compound	space group	method	bulk modulus K [GPa]	measured
CuNb2Pt	P4/mmm	r2SCAN	208	-
C3In2N6	R-3c	r2SCAN	82	-
Bi2Ca4S	I4/mmm	r2SCAN+rVV10	41	-
Al16Hf6Ni7	Fm-3m	r2SCAN	146	-
C16H10N4	C2	r2SCAN+rVV10	15	-
Rh3Y4Zn	Pmmm	r2SCAN	101	-
Ba2SnS4	P21/c	r2SCAN+rVV10	38	-
CaPdRhSn2	P4/nmm	r2SCAN	94	-
AgCuOS	P21/m	r2SCAN	79	-
CaPd5In2	I4/mmm	r2SCAN	113	-
Ca2Rh2Sr3	C2/m	r2SCAN	26	-
triclinic BiNbO4	-	r2SCAN	88	-
AlO6PtTa	P42nm	r2SCAN	248	-
BaCrCuTe3	P21/m	r2SCAN+rVV10	42	-
BaCu2O8V2	I-42d	r2SCAN	66	-
AgY2Zn2	C2/m	r2SCAN	71	-
AuMg11Y	C2/m	r2SCAN	47	-
Y2MgMnO6	P21/c	r2SCAN+U	181	-
Br8Fe2Tl	C2/m	r2SCAN+U+rVV10	11	-
V2O3	C2/c	r2SCAN+U	216	V2O3 (R-3c): bulk modulus 175 GPa (powder, X-ray diffraction under hydrostatic compression)
O5V2	P-1	r2SCAN	55	O5V2 (Pmmn): bulk modulus 50 GPa
LaNiP	P63/mmc	r2SCAN	114	-
La2Pd3AgP4	P-4m2	r2SCAN	120	-
GaMo4S8	R3m	r2SCAN	98	-
BFeH2O6P	P3221	r2SCAN+U	94	-
SrB4O6F2	P-1	r2SCAN	27	-
scheelite-type GeO4Th	-	r2SCAN	189	bulk modulus 186 GPa (powder, synchrotron XRD in diamond-anvil cell)
AlCd2LiTe4	I-4	r2SCAN+rVV10	37	-
Mn5Ir	Cmmm	r2SCAN	108	-
π-SnS	P213	r2SCAN+rVV10	27	SnS (alpha): bulk modulus 36.6 GPa
Pt6SnZr	P4/mmm	r2SCAN	226	-
ZrF	R-3m	r2SCAN+rVV10	62	-